Co2AgCuAl6 (P3m1), at 3 GPa by r²SCAN -> volume 14 Å³ per atom
TaSi5CGe5 (P3m1, trigonal) by PET-OMAD-S (machine-learned potential) -> volume 19 Å³ per atom
Ag2MgSiTe4 (I-42m, tetragonal), -0.5% uniaxial strain along [110] by PET-OMAD-S (machine-learned potential) -> volume 31 Å³ per atom
ordered NbMo2.5W2.5 (P2/c, monoclinic) by PBEsol -> volume 16 Å³ per atom
RuZrSr2O6 (Fm-3m, cubic) by r²SCAN -> volume 13 Å³ per atom
Ba3Ge4 (Cmmm, orthorhombic), -1% biaxial strain in the (001) plane by PBEsol -> volume 30 Å³ per atom [experiment: unstrained Ba3Ge4 (Cmmm): volume 31.12 Å³/atom (diffraction)]
CrMoV2N4 (P-6m2, hexagonal) by HSE06 -> volume 9 Å³ per atom
NiTa2TiSi4 (Pmm2, orthorhombic), at 3 GPa by PBEsol -> volume 14 Å³ per atom
CuYSi (P4/nmm, tetragonal) by PBEsol -> volume 18 Å³ per atom [experiment: CuYSi (P63/mmc): volume 18.49 Å³/atom (diffraction)]
Sn2Co4LuLa3 (Amm2, orthorhombic) by PET-OMat-S (machine-learned potential) -> volume 22 Å³ per atom
Al10Ga2AsP7Sb4 (Cm, monoclinic) by PBEsol -> volume 23 Å³ per atom
TiBiF6 (R-3, rhombohedral) by PBEsol -> volume 16 Å³ per atom
alpha-germanium selenide (Pnma, orthorhombic), -1.5% biaxial strain in the (001) plane by r2SCAN+rVV10 -> volume 23 Å³ per atom [experiment: unstrained GeSe (Pnma): volume 22.57 Å³/atom (diffraction)]
PbSn2Si5 (Cmm2, orthorhombic) by GFN1-xTB (tight binding) -> volume 26 Å³ per atom
AgMoP2S6 (P2/c) by rev-vdW-DF2 -> volume 20 Å³ per atom
LaGeBi2 (P4/mmm) by LDA -> volume 27 Å³ per atom
ScSe3 (Cmcm, orthorhombic), +2.4% uniaxial strain along [010] by rev-vdW-DF2 -> volume 22 Å³ per atom
V11Mn (Immm) by r2SCAN+rVV10 -> volume 13 Å³ per atom
Rb2Al2PbSn (P4mm) by MACE-MPA-0 (machine-learned potential) -> volume 34 Å³ per atom
VMg2O3 (Immm, orthorhombic), -2% uniaxial strain along [010] by r²SCAN -> volume 9 Å³ per atom
Bi8PdZnRh2 (Fmmm, orthorhombic) by r²SCAN -> volume 26 Å³ per atom
Nb4Li4SO7 (Cm, monoclinic) by r²SCAN -> volume 10 Å³ per atom
In5MnLa (P4/mmm, tetragonal), +0.5% biaxial strain in the (100) plane by PBEsol -> volume 24 Å³ per atom
Mo2SnSe4Te2 (P3m1, trigonal) by r2SCAN+rVV10 -> volume 25 Å³ per atom